DFT results

hybrid DFT (HSE06) predicts that CdRuO4 in P2/c, #13 has a calculated least direct gap of 1.32 eV.
DFT (r2SCAN) predicts that Hf4CN3 in R-3m, #166 has a volume of 12 Å³/atom.
hybrid DFT (HSE06) gives Yb2ZnSe4 in Fd-3m, #227 a calculated band gap of 1.2 eV.
r2SCAN+U+rVV10, with HSE06's ε∞ gives Li7W5O16 in P1, #1 a highest vibration at Γ, with the longitudinal shift of 928 cm⁻¹ and a total width of the hyperbolic ranges of 567 cm⁻¹.
DFT (r2SCAN) predicts that cubic SrGeO3 has a volume of 11 Å³/atom. As measured, SrGeO3 (C2/c) has a volume of 15.91 Å³/atom (293 K, diffraction).
DFT (r2SCAN) predicts that Na2CuO2 in Cmc21, #36 has a bulk modulus of 74 GPa.
DFT (r2SCAN) predicts that Na2MgSnS4 in I-4 has a shear modulus of 9 GPa and a Young's modulus of 25 GPa.
Boltzmann equation in the hybrid HSE06, with Cu's mass set to 107.9 gives CuNi2TeO6 in P1, #1 (temperature: 300, mass of: Cu, mass: 107.9) (remark: without scattering by spins) a mean lattice thermal conductivity at 300 K by the Boltzmann equation in HSE06, with one element's mass changed of 6.59 W/(m K), a lattice thermal conductivity in its best direction at 300 K by the Boltzmann equation in HSE06, with one element's mass changed of 7.53 W/(m K), a lattice thermal conductivity in its worst direction at 300 K by the Boltzmann equation in HSE06, with one element's mass changed of 5.19 W/(m K), a ratio of the best direction's lattice thermal conductivity to the worst's at 300 K by the Boltzmann equation in HSE06, with one element's mass changed of 1.45, a mean lattice thermal conductivity with one isotope of each element at 300 K by the Boltzmann equation in HSE06, with one element's mass changed of 6.65 W/(m K) and a lattice thermal conductivity along a at 300 K by the Boltzmann equation in HSE06, with one element's mass changed of 7.29 W/(m K).
G₀W₀@r2SCAN predicts that orthorhombic CaHfO3 has an electrons' onset of fast impact ionisation by G0W0 of 10.05 eV, a calculated band gap by G0W0, as the ionisation rates use it of 6.88 eV, a holes' onset of fast impact ionisation by G0W0 of 16.1 eV and a lifetime of electrons 15 eV above the conduction bottom by G0W0 of 1.05 fs.
DFT-PBEsol gives Sc3Cu4Si4 in Immm, #71 a formation energy of -0.7 eV/atom.
hybrid DFT (HSE06) predicts that AlTa2O6 in P42/mnm, #136 (remark: without LO-TO splitting) has a highest zone-center phonon frequency of 856 cm-1.
self-consistent phonons (a learned potential corrected by r2SCAN, on DFT's structure as the potential relaxed it when warm) gives K3NO4 in Pnma, #62 a vibrational free energy at 300 K by SCPH in a potential corrected to r2SCAN of 30.5 meV per atom, a volume at 300 K by SCPH in a potential corrected to r2SCAN of 15.70 Å³ per atom and an anharmonicity σ at 300 K by SCPH in a potential corrected to r2SCAN of 0.258. Measurements on it find a volume of 15.38 Å³/atom (diffraction).
r2SCAN+U predicts that Fe2SiO4 in Pnma (remark: without scattering by spins) has a mean lattice thermal conductivity with one isotope of each element at 300 K by the Boltzmann equation in r2SCAN+U of 4.10 W/(m K).
r2SCAN+rVV10 gives the ZnAl2Te4(101) surface in I-4, #82 (remark: may be polar) a surface energy of 0.5 J/m2.
DFT (r2SCAN) gives the MnAu5(111) surface in Pmmn, #59 a surface energy of 1.1 J/m2.
Boltzmann equation in r2SCAN, with Ca's mass set to 87.6 predicts that CaFeO4 in I41/a, #88 (temperature: 300, mass of: Ca, mass: 87.6) (remark: without scattering by spins) has a mean lattice thermal conductivity at 300 K by the Boltzmann equation in r2SCAN, with one element's mass changed of 2.69 W/(m K), a lattice thermal conductivity in its best direction at 300 K by the Boltzmann equation in r2SCAN, with one element's mass changed of 3.10 W/(m K), a lattice thermal conductivity in its worst direction at 300 K by the Boltzmann equation in r2SCAN, with one element's mass changed of 1.85 W/(m K), a ratio of the best direction's lattice thermal conductivity to the worst's at 300 K by the Boltzmann equation in r2SCAN, with one element's mass changed of 1.68, a mean lattice thermal conductivity with one isotope of each element at 300 K by the Boltzmann equation in r2SCAN, with one element's mass changed of 2.71 W/(m K) and a lattice thermal conductivity along a at 300 K by the Boltzmann equation in r2SCAN, with one element's mass changed of 3.10 W/(m K).
DFT-PBEsol gives Sc7Ge2Te2 in Imm2, #44 a density of 4.99 g/cm³, an energy above competing phases of 43 meV/atom and a states at Fermi level of 1.02 per eV per atom.
r2SCAN+rVV10 predicts that Zr5Ge2Sb2 in Cmcm, #63 has a density of 7.68 g/cm³, an energy above competing phases of 1 meV/atom, a cohesive energy of 5.78 eV/atom and a states at Fermi level of 0.37 per eV per atom.
hybrid DFT (HSE06) gives NbO(AsO4) in Pnma, #62 a calculated least direct gap of 3.96 eV.
G₀W₀@PBEsol predicts that hexagonal Fe3Ge has a lifetime of electrons at 2 eV by G0W0 from PBEsol of 2.6 fs, an inelastic mean free path of electrons at 2 eV by G0W0 from PBEsol of 0.9 nm, an inelastic mean free path of electrons at 5 eV by G0W0 from PBEsol of 1.0 nm, a lifetime of holes at 2 eV by G0W0 from PBEsol of 2.9 fs, an inelastic mean free path of holes at 2 eV by G0W0 from PBEsol of 0.4 nm and a ratio of majority to minority electrons' paths at 2 eV by G0W0 from PBEsol of 9.7.
hybrid DFT (HSE06) predicts that RuSbS in P21/c has a calculated least direct gap of 1.74 eV.
G0W0 with spin-orbit coupling predicts that Cs2Mg3SnP4 in Cm, #8 has a calculated band gap of 1.1 eV.
DD-r2SCANH with spin-orbit coupling predicts that AgMg2InSe4 in Cm, #8 has an excess of the least direct gap over the band gap by DD-r2SCANH of 0.00 eV.
r2SCAN+rVV10 predicts that the Sr2Si5N8(112) surface in Pmn21, #31 (remark: may be polar) has a surface energy of 2.3 J/m2.
r2SCAN+U+rVV10 predicts that EuMoO4 in I41/a has a largest atomic moment of 6.45 μB, a magnetisation of 1.01 T, a size of the spin polarisation at Fermi level of 100 % and a lead of parallel spins over the best other order of 11 meV per magnetic atom.
DFT (r2SCAN) gives the (11-1) surface of Sr2CaReO6 in P21/c a surface energy of 1.1 J/m2.
r2SCAN+U gives P2-type NaCoO2 a volume of 9 Å³/atom.
DFT (r2SCAN) predicts that Sr3PtZn3 in C2/m has a shear modulus of 15 GPa and a Young's modulus of 39 GPa.
DFT (r2SCAN) predicts that SiSe in Cmc21 has a volume of 26 Å³/atom.
DFT (r2SCAN) predicts that the (001) surface of ScZr2N2 in Immm has a surface energy of 1.9 J/m2.
r2SCAN+rVV10 predicts that Al2TeS2 in I41md, #109 has a formation energy of -1.0 eV/atom.
r2SCAN+U predicts that Nd2MnPdO6 in P21/c (remark: 4f moments left out) has a net magnetic moment of 0.0 μB/atom.